crystal, symmetry, case, observed, method, atomic volume [Å^3/atom]
IrNiFe₂Ag₃ intermetallic, Cm, -, -, DFT (PBEsol), 14.1
Hf₂V₂C₃ (hafnium vanadium carbide), C2/m, -, -, DFT (r2SCAN), 12.0
In1 S1 Sc3 Te5, Cm, -, -, r2SCAN+rVV10, 30.0
MnCo₅Ga₂ intermetallic, I4/mmm, -, -, MACE-MPA-0 (machine-learned potential), 11.7
Cu2ZnSi2, C2/m, +2% biaxial strain in the (001) plane, -, hybrid DFT (HSE06), 15.3
MnAl, P4/mmm, -, -, DFT (LDA), 12.3
SrMg4O5, C2/m, -, -, DFT (PBEsol), 11.2
HfZrO₄ (hafnium zirconium oxide), Cmmm, -, -, MACE-MPA-0 (machine-learned potential), 13.0
C₂₀H₁₄N₂, P-1, at 2 GPa, "C20H14N2 (P-1) at ambient pressure: volume 9.28 Å³/atom (296 K, diffraction)", r2SCAN+D3(BJ), 8.0
AgCuBi intermetallic, I4/mmm, -, -, PET-MAD-S 1.6 (machine-learned potential), 20.1
FrCsNaSb, P-3m1, -, -, vdW-DF-cx, 45.3
K3BrI2, Imm2, -, -, PET-OMat-S (machine-learned potential), 59.4
scheelite LuNbO₄, -, -, -, DFT (PBEsol), 11.7
TiNbRh₆In₄ intermetallic, Cmmm, -, -, DFT (r2SCAN), 16.3
S6 Se4 Sn3 Zr2, P3m1, -, -, vdW-DF2, 26.9
Sr₂AgZn₂Sb₃ (strontium silver zinc antimonide), P6₃/mmc, at 0.5 GPa, -, vdW-DF2, 31.0
Ag1 Ge1 In1 Te4 Zn1, I-4, -, -, PET-OMAD-S (machine-learned potential), 32.8
Cd1 Hg1 Se1 Te1, Pmn2₁, -, -, SevenNet-l3i5 (machine-learned potential), 33.4
C₇H₈N₄Te, P2₁, -, -, HSE06+D3, 11.2
As1 Ga2 In1 N1 P1, Pm, -, -, SevenNet-0 (machine-learned potential), 20.2
Cu₂CdIn₂Se₅ (copper cadmium indium selenide), Cm, (001) plane strained biaxially by +1.6%, -, DFT (PBEsol), 25.1
Zr₂AuIn₃ intermetallic, R-3m, -, -, hybrid DFT (HSE06), 21.1
MnFePtNi intermetallic, Pmmm, -, -, DFT (PBEsol), 12.2
Ba3ZnTaNbO9, P3m1, -, -, DFT (r2SCAN), 13.8
Co₃PdNi₄ intermetallic, C2/m, -, -, EAM (force field), 11.6
CaPd4O8, R-3m, -, -, DFT (r2SCAN), 14.1
AgPd5AlGa, I4mm, -, -, PET-OMat-S (machine-learned potential), 15.3
B1 C2 Sc2, I4/mmm, -, -, DFT (PBEsol), 11.6
FeCo₂Ni₉ intermetallic, P4/mmm, at 4 GPa, -, SevenNet-0 (machine-learned potential), 10.7
Cd8 S3 Se1 Te4, Pm, at 4 GPa, -, PET-MAD-S 1.6 (machine-learned potential), 28.2
Mg2 Se2 Sn3 Te3, Immm, (001) plane strained biaxially by +0.75%, -, PET-MAD-S 1.6 (machine-learned potential), 28.3
C₆H₁₆Al₂Cl₄N₂, P-1, +1% uniaxial deformation along [010], -, MACE-MPA-0+D3(BJ) (machine-learned potential), 12.4